DFT results

tetragonal LiBiTi2O6 (P4mm); PBE0; calculated smallest direct gap 5.304 eV
rhombohedral La2Te3 (R-3c); r2SCAN+D3(BJ); calculated smallest direct gap 2.107 eV; vs lab value: La2Te3 (I-43d): band gap 1.4 eV
rhombohedral ScInS2 (R-3m); r2SCAN0; calculated smallest direct gap 2.996 eV
tetragonal Al2SiS (I-42d); PBE0; calculated smallest direct gap 2.818 eV
Al4AsSb3 (Pmm2); r2SCAN+D4; calculated smallest direct gap 1.169 eV
hexagonal La2O3 (P-3m1), shear strain of +1.8% between the [1-100] and [0001] directions; HLE16 (remark: doubtful); calculated smallest direct gap 2.308 eV; vs lab value: La2O3 (C-form, Ia-3): optical gap 5.6 eV (film, onset of strong absorption, UV absorption edge)
tetragonal GeSi4C4Sn (I-4), uniaxial strain ∥ [001]: +1.5%; revM06; calculated smallest direct gap 3.199 eV
rhombohedral Be2Zn3Se4Te (R3m), -3% (11-20) biaxial strain; DD-PBE0; calculated smallest direct gap 2.473 eV
tetragonal Cd2HgS3 (P-4m2); r2SCAN; calculated smallest direct gap 0.872 eV
trigonal Cs2NaTa3O9 (P-3m1); HSE06; calculated smallest direct gap 3.327 eV
tetragonal Pb4SSe2Te (P4/mmm), +0.5% (001) biaxial strain; WC (remark: doubtful: the gap is so narrow that the bands may be crossed or inverted); calculated smallest direct gap 0.118 eV
Bi2OS2 (P4/nmm), +3% biaxial strain in the (110) plane; HSE06+D3; calculated smallest direct gap 1.226 eV; energy relative to the unstrained cell 16.52 meV/atom; mean in-plane stress, positive in tension 3.819 GPa; vs lab value: unstrained Bi2OS2 (tetragonal layered, CeOBiS2 type, P4/nmm): band gap 0.99 eV (powder, diffuse reflectance)